intermetallic Ni4Cu5Sn3 [P3m1] by PBEsol => atomic volume 13 Å³ per atom
CuAlCl4 [P-42c] by PET-OMat-S (machine-learned potential) => atomic volume 26 Å³ per atom; vs experiment: CuAlCl4 (Pna21): volume = 25.06 Å³/atom (293 K, diffraction)
tantalum niobium vanadium nitride (TaNbV2N4) [Pmm2], ε_biax = +2% in the (001) plane by PET-OMat-S (machine-learned potential) => atomic volume 10 Å³ per atom
AuSbPBr [P3m1], at a pressure of 1 GPa by PBE+D3(BJ) => atomic volume 25 Å³ per atom
Ge5SiN8 [R-3m], ε_biax = +2.25% in the (11-20) plane by PBE => atomic volume 10 Å³ per atom
indium gallium nitride (In2GaN3) [Imm2] by GFN1-xTB (tight binding) => atomic volume 16 Å³ per atom
BaH2 [Pnma] by vdW-DF-C09 => atomic volume 18 Å³ per atom; vs experiment: volume = 18.54 Å³/atom (diffraction)
manganese vanadium oxide (Mn4VO8) [C2/m] by PBE+U => atomic volume 11 Å³ per atom
Sn2GeSiO8 [C2], -3% [100] uniaxial strain by MACE-MPA-0 (machine-learned potential) => atomic volume 18 Å³ per atom
silver chromium oxide (AgCrO2) [R3m] by PBEsol (remark: not the ground state) => atomic volume 11 Å³ per atom; vs experiment: AgCrO2 (R-3m): volume = 11.90 Å³/atom (diffraction)
platinum indium silicide (Pt5InSi) [P4/mmm] by PBEsol => atomic volume 16 Å³ per atom
intermetallic ZrZn3 [Pm-3m] by PBE => atomic volume 17 Å³ per atom
intermetallic AgCuAu2Sn2 [Cmcm], ε_biax = +1.2% in the (001) plane by PBE => atomic volume 20 Å³ per atom
intermetallic ZrNiCu [P-62m] by r2SCAN => atomic volume 15 Å³ per atom
Mo2Si5C7 [R3m] by PBEsol => atomic volume 11 Å³ per atom
SrCoAl4 [Cmcm] by PBE => atomic volume 19 Å³ per atom
intermetallic AgZr2 [Cmmm] by EAM (force field) => atomic volume 21 Å³ per atom; vs experiment: AgZr2 (I4/mmm): volume = 21.08 Å³/atom (diffraction)
indium gallium aluminum phosphide (InGa2AlP4) [Cm], ε_biax = -1% in the (010) plane by PET-MAD-S 1.6 (machine-learned potential) => atomic volume 21 Å³ per atom
calcium titanium vanadium oxide (Ca3Ti2VO9) [Cmcm] by PBE+U => atomic volume 12 Å³ per atom
barium strontium tin silicide (Ba2Sr2Sn3Si5) [Cm], ε_biax = -2% in the (001) plane by PBE => atomic volume 28 Å³ per atom
Ge3Si [P63mc] by PET-OMat-S (machine-learned potential) => atomic volume 23 Å³ per atom
TiSiO4 [Cmcm] by SevenNet-0 (machine-learned potential) => atomic volume 11 Å³ per atom
SnZr2CGe2 [I-4m2], ε_biax = -3% in the (001) plane by r2SCAN => atomic volume 23 Å³ per atom
In2CTe [R-3m] by PBE => atomic volume 21 Å³ per atom
GaIn3N4 [Pmm2] by WC => atomic volume 14 Å³ per atom
AlNO4 [I-4] by PBE => atomic volume 11 Å³ per atom
GaBN2 [P3m1] by LDA => atomic volume 9 Å³ per atom
WMoGeSi3 [P4mm], ε_biax = -2% in the (001) plane by MACE-MPA-0 (machine-learned potential) => atomic volume 13 Å³ per atom
intermetallic Ag3Cu3Sn2 [Pmm2], ε_biax = -2% in the (001) plane by PBEsol => atomic volume 16 Å³ per atom
scandium indium gallium nitride (Sc2InGaN4) [P21/m], ε_biax = -1.6% in the (001) plane by PBEsol => atomic volume 11 Å³ per atom
intermetallic La2Ni2In [P4/mbm] by MACE-MPA-0 (machine-learned potential) => atomic volume 23 Å³ per atom
Be2C [Fm-3m], -1.5% uniaxial strain along [111] by PBEsol => atomic volume 7 Å³ per atom; vs experiment: unstrained Be2C (Fm-3m): volume = 6.77 Å³/atom (diffraction)